nickel monosilicide (Pmmn), under uniaxial strain of +1.2% in the [010] direction | DFT (PBE) | density of states within about 0.2 eV of the Fermi level: 0.285 states/eV per atom | mean Fermi velocity: 5.624 10⁵ m/s | energy relative to the unstrained cell: 0.356 meV/atom | uniaxial stress, positive in tension: 0.624 GPa
WMoO6 (P4mm), -0.8% uniaxial strain along [100] | MACE-MPA-0 (machine-learned potential) | lowest optical phonon at the zone centre (negative if imaginary): -97.06 cm⁻¹
cubic lead(II) titanate (Pm-3m) | GW (G0W0 from PBE) | theoretical band gap: 2.83 eV
cubic CsSnI3 (Pm-3m) | HSE06 hybrid DFT | theoretical band gap: 0.34 eV
intermetallic AlMoCo6 (P-6m2) | EAM (force field) | lowest optical phonon at the zone centre (negative if imaginary): 90.80 cm⁻¹
Zn5Ge3O8 (Cm) | DFT-LDA | mean electron mass: 0.17 electron masses
Al4TeSe2S (P3m1) | MACE-MPA-0+D3(BJ) (machine-learned potential) | energy of formation: -0.59 eV per atom
PtNi3Ge2Si2 (Pm) | PET-OMat-S (machine-learned potential) (remark: without LO-TO splitting) | top optical phonon: 392 cm⁻¹
Al2InGaO6 (aluminum indium gallium oxide) (P-3m1), +0.8% isotropic strain within the (0001) plane | DFT (PBE) | strain normal to the (0001) plane: -0.593 %
awaruite (Ni3Fe) | DFT-LDA | net moment: 1.14 μB per atom [observed: saturation moment per atom 1.22 μB (single crystal, 300 K, atomically ordered, volume magnetization)]
TaNbCN (Cm), under uniaxial strain of -1.2% in the [010] direction | DFT-LDA | theoretical band gap: 0.00 eV
diniobium pentoxide (P2/m) | DFT (PBEsol) | density: 4.601 g/cm³ | mean distance to the nearest neighbour: 1.918 Å | lattice constant a: 3.831 Å | lattice constant b: 3.844 Å | lattice constant c: 6.746 Å | β of the conventional cell: 105.0 ° [observed: density 4.55 g/cm³ (H-Nb2O5), a = 21.08, b = 3.83, c = 19.33 Å (298 K, powder X-ray diffraction, on the paper's own axes)]
Sr2ZrTiO6 (strontium zirconium titanium oxide) (I4/m) | DFT (PBE) | density: 5.161 g/cm³ | mean distance to the nearest neighbour: 2.125 Å | lattice constant a: 5.688 Å | lattice constant c: 8.162 Å | shortest distance from Ti to another atom: 1.982 Å
rock-salt AgF (Fm-3m), -1% biaxial strain in the (110) plane | DFT (PBEsol) | theoretical band gap: 0.00 eV [observed: unstrained AgF (Fm-3m): band gap 2.8 eV (4.8 K)]
TaSiC2 (P3m1) | SevenNet-0 (machine-learned potential) | lowest optical phonon at the zone centre (negative if imaginary): 45.36 cm⁻¹
Hf2Sn2S7Se (Cm), +2% equibiaxial strain in (001), other strain components zero | SevenNet-0 (machine-learned potential) | energy relative to the unstrained cell: 4.910 meV/atom | mean in-plane stress, positive in tension: 1.561 GPa
CuNbO3 (copper niobium oxide) (R3c) | MACE-MPA-0+D3(BJ) (machine-learned potential) (remark: without LO-TO splitting) | top optical phonon: 760 cm⁻¹
Rb2HCl (P4/mbm) | HSE06@PBE | theoretical smallest direct gap: 4.441 eV
TaNbO4 (Cmmm), at 5 GPa | DFT (PBEsol) | lattice constant a: 6.932 Å | lattice constant b: 6.941 Å | lattice constant c: 2.859 Å | density: 8.156 g/cm³ | mean distance to the nearest neighbour: 1.998 Å | shortest distance from Nb to its first shell of neighbours: 2.010 Å
HfZr3O8 (hafnium zirconium oxide) (Pmm2) | PBE0@PBE | theoretical smallest direct gap: 6.981 eV
Mg3ZnO4 (Pm-3m) | HSEsol | theoretical band gap: 4.10 eV
GaAlP2 (gallium aluminum phosphide) (P-4m2) | PET-OMAD-S (machine-learned potential) | volume: 20.3 Å³ per atom
GaAlSb2 (gallium aluminum antimonide) (C2/m) | PET-OMAD-S (machine-learned potential) | lowest optical phonon at the zone centre (negative if imaginary): -32.90 cm⁻¹
intermetallic Hf3WFe8 (P3m1) | WC | net moment: 0.88 μB per atom